Simulation summary

At the DFT (PBEsol) level, tetragonal GeO2 (space group I41/amd, tetragonal) shows a calculated band gap of 2.36 eV. Measurements on GeO2 (rutile, P42/mnm) find an optical gap of 5.35 eV (direct-allowed transition).
At the LAK level, orthorhombic Ni2PtFe (space group Pmma, orthorhombic) (under biaxial strain of +1.5% in the (100) plane) shows a calculated band gap of 0.00 eV.
According to DFT (PBE), rhombohedral SnIn2Ag (space group R3m, rhombohedral) has a calculated band gap of 0.00 eV.
At the MS2 level, tetragonal AlScO3 (space group I4/mcm, tetragonal) shows a calculated band gap of 3.16 eV.
According to DFT (r2SCAN), Cu2KSe2 (space group I4/mmm) has a calculated band gap of 0.00 eV.
According to HSE06@PBE, orthorhombic AlGa2Sb3 (space group Imm2, orthorhombic) has a calculated band gap of 1.14 eV.
According to revPBE, ScNbSn4 (space group F222) (+3% biaxial strain in the (010) plane) has a calculated band gap of 0.00 eV.
According to GW (G0W0@PBEsol), H2HfTeO6 (space group R-3) has a calculated band gap of 4.26 eV.
At the hybrid DFT (HSE06) level, Sc2InAlN4 (space group P4/mmm) (-1.5% uniaxial strain along [001]) shows a calculated band gap of 2.00 eV.
At the DFT (PBEsol) level, orthorhombic CoRu7 (space group Amm2, orthorhombic) (ε_[001] = +1%, uniaxial) shows a calculated band gap of 0.00 eV.
According to DFT (PBEsol), monoclinic Al3Ni3PtCo (space group Pm, monoclinic) (under +4.5% shear between [001] and [010]) has a calculated band gap of 0.00 eV.
According to GFN1-xTB (tight binding), rhombohedral B2NP (space group R3m, rhombohedral) (under biaxial strain of +1% in the (0001) plane) has a calculated band gap of 1.14 eV.
According to r²SCAN0, rhombohedral InY3N4 (space group R-3m, rhombohedral) (ε_[0001] = -1.6%, uniaxial) has a calculated band gap of 2.86 eV.
At the GW (G0W0@LDA) level, orthorhombic NbYO4 (space group Cmmm, orthorhombic) shows a calculated band gap of 3.75 eV. In experiments on NbYO4 (monoclinic fergusonite, C2/c), the band gap is 4.55 eV (powder, UV-vis diffuse reflectance).
At the DFT-LDA level, cubic BaZrO3 (space group Pm-3m) (+2.4% uniaxial strain along [111]) shows a calculated band gap of 3.04 eV. Experimentally, unstrained BaZrO3 (perovskite, Pm-3m) has a band gap of 5.0 eV (powder, optical spectroscopy).
At the rSCAN level, a sheet of VSnS2Se2 shows a calculated band gap of 0.00 eV.